NaZnAs (P4/nmm), +2.25% biaxial strain in the (001) plane
functional: SevenNet-l3i5 (machine-learned potential)
remark: without LO-TO splitting
top optical phonon: 176 cm⁻¹

Ba₂ZnBi₂ (Ibam)
functional: PET-MAD-S 1.6 (machine-learned potential)
volume: 38.1 Å³ per atom
lab value: volume = 36.96 Å³/atom (200 K, diffraction)

CuSnO₂ (I4mm)
functional: MACE-MPA-0 (machine-learned potential)
energy of formation: -1.03 eV per atom

CuCr₂Se₄ (Fd-3m)
functional: PBEsol
remark: doubtful: it includes the strain energy of another functional's geometry
energy of formation: -0.44 eV per atom

ferroelectric LiTaO3 (R3c), +0.5% biaxial strain in the (0001) plane
functional: PBE
volume: 10.9 Å³ per atom
lab value: unstrained LiTaO3 (R3c): volume = 10.56 Å³/atom (diffraction)

L21 VFe₂Al, under uniaxial strain of -1.5% in the [001] direction
functional: LDA
lowest optical phonon at the zone centre (negative if imaginary): 245.7 cm⁻¹

ordered Ge₁.₅Si₁.₅N₄ (P-6), -1% biaxial strain parallel to (0001)
functional: PBEsol
lattice constant a: 7.758 Å
lattice constant c: 3.009 Å
density: 4.385 g/cm³
mean distance to the nearest neighbour: 1.758 Å
shortest distance from Si to its first shell of neighbours: 1.725 Å
longest distance from Si to its first shell of neighbours: 1.753 Å

Ti₂PdAg (Pmm2)
functional: LDA
density of states within about 0.2 eV of the Fermi level: 1.185 states/eV per atom
mean Fermi velocity: 2.519 10⁵ m/s
largest spin moment on one atom: 0.000 μB

CaZnO2 (I41/amd)
functional: PBEsol
volume: 11.7 Å³ per atom

WMo₅C₆ (Amm2), under uniaxial strain of -1.5% in the [001] direction
functional: PBEsol
longest distance from Mo to its first shell of neighbours: 2.186 Å
mean transverse strain: 0.340 %

lead(II) zirconate (P4mm), in the PbTiO₃ lattice
functional: PBEsol
remark: without LO-TO splitting
top optical phonon: 728 cm⁻¹

copper (Fm-3m)
functional: r2SCAN
volume: 11.4 Å³ per atom
lab value: volume = 11.81 Å³/atom (diffraction)

Ba₂NbSnO₆ (P4/mmm), +1.5% biaxial (001) strain at constant perpendicular cell length
functional: revPBE
density of states within about 0.2 eV of the Fermi level: 0.104 states/eV per atom

SiO2 (P6422)
functional: PBEsol
volume: 13.9 Å³ per atom
lab value: volume = 13.23 Å³/atom (diffraction)

BST 50/50 (I4mm), +2.4% biaxial strain parallel to (001)
functional: PBE
remark: doubtful
hole mass (harmonic mean over directions): 1.187 m_e

CaCu2Si2 (I4/mmm)
functional: PBEsol
resistivity times mean free path, ρλ (along c): 9.541 10⁻¹⁶ Ω m²

Co₂Ni (Cm), under uniaxial strain of +1% in the [001] direction
functional: EAM (force field)
energy relative to the unstrained cell: 0.445 meV/atom
uniaxial stress, positive in tension: 1.209 GPa

ordered GaTe₀.₅Se₀.₅ (P3m1), at a pressure of 8 GPa
functional: PBE+D3(BJ)
volume: 23.1 Å³ per atom

PdNi (R-3m), +1% biaxial strain in the (0001) plane
functional: PBEsol
volume: 12.9 Å³ per atom

praseodymium(III) nitride (Fm-3m)
functional: HSE06
largest spin moment on one atom: 1.887 μB

ordered Ge₀.₅Si₀.₅O₂ (F-43m)
functional: PBEsol
lattice constant a: 7.684 Å
density: 2.412 g/cm³
mean distance to the nearest neighbour: 1.628 Å

Sn2SiGe3 (Cm)
functional: PBE
volume: 27.1 Å³ per atom

In₄P₂AsSb (Cm)
functional: PBEsol
volume: 28.2 Å³ per atom

face-centered cubic cobalt metal
functional: LDA+SOC
density of states within about 0.2 eV of the Fermi level: 1.219 states/eV per atom
mean Fermi velocity: 3.483 10⁵ m/s
largest spin moment on one atom: 1.673 μB
lab value: Co (cubic close-packed (fcc), nanocrystalline, Fm-3m): ordered moment = 1.8 μB (film, 21.6 nm, for Co, 300 K, SQUID magnetometry)

hexagonal Sb₂Te, +0.5% biaxial strain parallel to (0001)
functional: PBE+D3(BJ)
remark: doubtful
density of states within about 0.2 eV of the Fermi level: 0.081 states/eV per atom

Sr₂HfSnO₆ (C2/m), at a pressure of 3 GPa
functional: PBE
mean electron mass: 0.39 electron masses

MnFe6Pt (Cmmm)
functional: PET-OMat-S (machine-learned potential)
volume: 12.1 Å³ per atom

nickel monotelluride (P6₃/mmc), in the PdTe lattice
functional: MACE-MPA-0 (machine-learned potential)
remark: without LO-TO splitting
top optical phonon: 133 cm⁻¹

Ta₃Mo₃N₄ (P4mm), +6.75% shear deformation between [110] and [001]
functional: PBE
mean distance to the nearest neighbour: 2.164 Å
shortest distance from Ta to its first shell of neighbours: 2.166 Å
longest distance from Ta to its first shell of neighbours: 2.284 Å

ScCu₂GaO₄ (P-3m1), -3% biaxial strain parallel to (0001)
functional: r2SCAN
volume: 11.3 Å³ per atom

Ni₃Au (R-3m)
functional: PBEsol
net moment: 0.43 μB per atom
lab value: Ni0.75Au0.25 (alloy, Fm-3m): saturation moment per atom = 0.32 μB (quenched solid solution, from saturation magnetisation extrapolated to 0 K)

YSeH (P-6m2), under uniaxial strain of +2.4% in the [11-20] direction
functional: r²SCAN+rVV10
volume: 16.8 Å³ per atom